Simulation summary

rhombohedral In₆Se in R-3m, rhombohedral / MACE-MPA-0 (machine-learned potential) / elastic stiffness coefficient c11 9.59 GPa / elastic stiffness coefficient c12 8.74 GPa / elastic stiffness coefficient c13 9.77 GPa / elastic stiffness coefficient c33 38.13 GPa / elastic stiffness coefficient c44 3.92 GPa
orthorhombic NbWMo₂S₈ in Pmm2, orthorhombic, ε_biax = -1% in the (010) plane / GFN1-xTB (tight binding) (remark: doubtful: it relaxed to a cell whose proportions differ from the given one's by over 8%) / density of states N(E) averaged over approximately EF ± 0.4 eV 0.286 states/eV per atom / ΔE vs. the undeformed cell 1.828 meV atom⁻¹ / direction-averaged in-plane stress σip (positive for tension) -1.932 GPa
cubic Ba₂ZrPbO₆ in Fm-3m, cubic / GGA-PBE / atomic volume 16 A^3/atom
rhombohedral Li₂NbOsSe₆ in R3, rhombohedral / SevenNet-0 (machine-learned potential) / lowest ω_opt(Γ) (< 0 if imaginary) 36.78 cm⁻¹
trigonal ordered Ta₀.₅Nb₀.₅N in P3m1, trigonal, under 20 GPa / DFT-LDA / calculated Eg 0.0 eV
orthorhombic CrO₃ in Ama2, orthorhombic / PBE+D3(BJ) / atomic volume 15 A^3/atom; vs observed: volume 14.71 Å³/atom (diffraction)
Sr2TiNbO6 in P4/mmm / MACE-MPA-0 (machine-learned potential) / elastic stiffness coefficient c44 76.35 GPa
orthorhombic SrGa₂HfO₆ in Imm2, orthorhombic / GGA-PBE / average electron effective mass 0.49 m0